First-principles data

When CoAu5 in Cmmm, No. 65 is calculated with r²SCAN (remark: not the ground state), the lowest optical phonon at the zone centre (negative if imaginary) is 45.51 cm⁻¹.

We ran GGA-PBEsol on Cs2ZnPo2 in P-1, No. 2 and found that its lattice constant a is 5.145 Å, its lattice constant b is 5.985 Å, its lattice constant c is 8.669 Å, its density is 5.104 g/cm³, its mean distance to the nearest neighbour is 3.082 Å and its mean distance from Zn to its 2 nearest neighbours is 2.514 Å.

We ran r²SCAN on YHf2Al6 in P6/mmm, No. 191 and found that its computed band gap is 0.00 eV.

When TaMo3 in Fm-3m, No. 225 is calculated with HSE (remark: without LO-TO splitting), the top optical phonon is 245 cm-1.

When VSSe in P3m1, No. 156 is calculated with HSE06+D3(BJ), the volume is 17.5 Å³/atom.

When SiGe5Sb8 in Cc is calculated with LDA, the volume is 29.5 Å³/atom.

When MgTaN2 in P4/mmm, No. 123 is calculated with AM05+SOC, the density of states within about 0.2 eV of the Fermi level is 0.178 states/eV per atom and the mean Fermi velocity is 9.331 10⁵ m/s.

We ran r²SCAN on SnGe3 in P-4m2 (+0.5% biaxial strain in the (001) plane) and found that its density of states within about 0.2 eV of the Fermi level is 0.035 states/eV per atom, its energy relative to the unstrained cell is 0.346 meV/atom and its mean in-plane stress, positive in tension is 0.536 GPa.

When Nb5Fe in P4/mmm, No. 123 is calculated with r²SCAN, the volume is 17.0 Å³/atom.

When TlCu3O2 in P2, No. 3 is calculated with GGA-PBEsol, the shear modulus (Hill average) is 3.45 GPa, the Young's modulus (Hill average) is 10.15 GPa, the Poisson's ratio (Hill average) is 0.472, the longitudinal speed of sound in a polycrystal is 2.963 km/s, the transverse speed of sound in a polycrystal is 0.676 km/s and the elastic Debye temperature is 91.91 K.

We ran HSE on SrMgZn2Ge2 in P-3m1, No. 164 and found that its volume is 21.1 Å³/atom.

When Zn2InHgAl2 in P4mm, No. 99 is calculated with r²SCAN, the energy of mixing from ZnInAl and ZnHgAl in the P4/nmm structure is 1.346 meV/atom.

When ZrTi7C2N2 in Imm2 is calculated with GGA-PBEsol, the density of states within about 0.4 eV of the Fermi level is 0.604 states/eV per atom, the shear modulus (Hill average) is 118.8 GPa, the Young's modulus (Hill average) is 298.0 GPa, the highest zone-centre vibration of the computed cell is 685.8 cm⁻¹, the energy of mixing from Zr4CN and Ti4CN in the Cmmm structure is 23.25 meV/atom and the Poisson's ratio (Hill average) is 0.254.

When ordered Hf0.5Zr0.5O2 in C2/m, No. 12 is calculated with HSE06+BSE, the binding energy of the lowest direct exciton is 0.562 eV, the energy of the lowest bright exciton is 5.452 eV and the refractive index at 589 nm with excitons is 2.082.

When ordered NaCl0.5I0.5 in I-42d, No. 122 is calculated with r²SCAN, the static permittivity is 4.0.

We ran SOGGA11 on BNbO4 in F-43m, No. 216 and found that its volume is 18.3 Å³/atom. Experiment gives BNbO4 (I41/amd) a volume of 8.81 Å³/atom (diffraction).